{"compound": "Mn2PF", "space_group": "R-3m, no. 166", "method": "DFT (PBE)", "formation enthalpy [eV/atom]": -0.74}
{"compound": "InAlAsSb", "space_group": "Pmm2, no. 25", "method": "PET-OMat-S (machine-learned potential)", "formation enthalpy [eV/atom]": -0.22}
{"compound": "TiNbCuAl5", "space_group": "P4/mmm, no. 123", "method": "DFT (PBEsol)", "calculated bandgap energy [eV]": 0.00}
{"compound": "Ga3Al2As4Sb", "space_group": "R3m, no. 160", "system": "(0001) plane strained biaxially by +0.8%", "method": "DFT (PBEsol)", "ε_⊥ (normal to the (0001) plane) [%]": -0.403}
{"compound": "GeSiCSn", "space_group": "R3m, no. 160", "system": "(10-10) biaxial strain, ε_∥ = +2.4%, ε_⊥ = 0", "method": "DFT (PBE)", "mean nearest-neighbour distance [Å]": 2.204, "shortest Si–neighbor distance in the first coordination shell [Å]": 1.938, "longest Si bond length in the first coordination shell [Å]": 2.478}
{"compound": "Ti2NbTa2C5", "space_group": "R3m, no. 160", "system": "-3% uniaxial deformation along [0001]", "method": "DFT (PBE)", "average DOS within approximately ±0.2 eV of the Fermi level [states/eV per atom]": 0.314}
{"compound": "Cs6OI4", "space_group": "R-3c, no. 167", "method": "PBEsol+D3(BJ)", "calculated bandgap energy [eV]": 1.85}
{"compound": "NiPtAl3", "space_group": "P3m1, no. 156", "method": "SevenNet-l3i5 (machine-learned potential)", "arithmetic mean of the Voigt and Reuss shear moduli [GPa]": 48.91, "Hill-averaged Young's modulus [GPa]": 132.6, "elastic constant C11 [GPa]": 215.9, "elastic constant C12 [GPa]": 124.1, "elastic constant C13 [GPa]": 107.2, "elastic constant C33 [GPa]": 267.1}
{"compound": "Mg2Pt", "space_group": "P6222, no. 180", "system": "cell parameters taken from Mg2Ni", "method": "DFT (PBE)", "average DOS within approximately ±0.4 eV of the Fermi level [states/eV per atom]": 0.335}
{"compound": "TiVO4", "space_group": "C2/c, no. 15", "method": "DFT (PBE)", "average DOS within approximately ±0.4 eV of the Fermi level [states/eV per atom]": 0.358, "spin polarisation of the electronic states near the Fermi level [%]": 86.84, "maximum site-projected spin moment [μB]": 0.898, "relative energy E_rel (reference: Pmn21 ordering) [meV/atom]": 2.726}
{"compound": "Sc2PbS4", "space_group": "Pnma, no. 62", "method": "DFT (PBEsol)", "longest S bond length in the first coordination shell [Å]": 2.620}
{"compound": "CaY2CrO6", "space_group": "R-3, no. 148", "method": "DFT (PBEsol)", "lattice parameter a [Å]": 5.682, "c [Å]": 13.36, "ρ [g/cm³]": 4.880, "mean nearest-neighbour distance [Å]": 2.015, "shortest Ca–neighbor distance in the first coordination shell [Å]": 2.280, "longest Ca bond length in the first coordination shell [Å]": 2.280}
{"compound": "Zr2CN", "space_group": "C2/m, no. 12", "method": "DFT-LDA", "mean atomic volume [Å³ per atom]": 12.1}
{"compound": "DyGd2Co7C2", "space_group": "P63/mmc, no. 194", "method": "PBE+U", "mean atomic volume [Å³ per atom]": 13.0}
{"compound": "CoCuAl3", "space_group": "P3m1, no. 156", "method": "DFT (PBE)", "mean atomic volume [Å³ per atom]": 14.3}
{"compound": "BaZn2As2", "space_group": "Pnma, no. 62", "system": "+3% uniaxial deformation along [100]", "method": "DFT-LDA", "energy difference ΔE with respect to the unstrained lattice [meV/atom]": 3.190, "longitudinal stress in uniaxial tension (+) or compression (−) [GPa]": 1.866}
{"compound": "Ta2Nb2VMoN6", "space_group": "P-6, no. 174", "system": "+2% uniaxial deformation along [0001]", "method": "r2SCAN+rVV10", "average DOS within approximately ±0.4 eV of the Fermi level [states/eV per atom]": 0.346}
{"compound": "ZrRuGe2Si2", "space_group": "C2", "system": "-1% uniaxial strain along [010]", "method": "DFT (PBE)", "mean atomic volume [Å³ per atom]": 15.7}
{"compound": "GaFeO3", "space_group": "R-3", "measured": "GaFeO3 (orthorhombic Pc2_1n, Pna21): saturation moment per atom = 0.09 μB (ceramic, 5 K, vibrating sample magnetometry)", "method": "WC", "magnetic moment per atom [μ_B/atom]": 0.00}
{"compound": "TiZrO4", "space_group": "R-3m, no. 166", "system": "at 10 GPa", "method": "DFT-LDA", "hole conductivity effective mass (directional harmonic mean) [mₑ]": 0.734}
{"compound": "AgIn4", "space_group": "I4/mmm", "system": "on the lattice of CuIn4", "method": "DFT (PBEsol)", "average DOS within approximately ±0.2 eV of the Fermi level [states/eV per atom]": 0.407}
{"compound": "CuGaAsCl", "system": "sheet, cell parameters taken from CuScAsCl", "method": "DFT-LDA", "average DOS within approximately ±0.2 eV of the Fermi level [states/eV per atom]": 0.689}
{"compound": "tetragonal rutile tin dioxide", "system": "(110) plane strained biaxially by -0.75%", "measured": "unstrained SnO2 (P42/mnm): electron mass = 0.3 m_e (density-of-states)", "method": "r2SCAN meta-GGA", "electron effective mass m* [mₑ]": 0.22}
{"compound": "AgCuBr2", "space_group": "R3m, no. 160", "method": "revPBE", "mean atomic volume [Å³ per atom]": 29.0}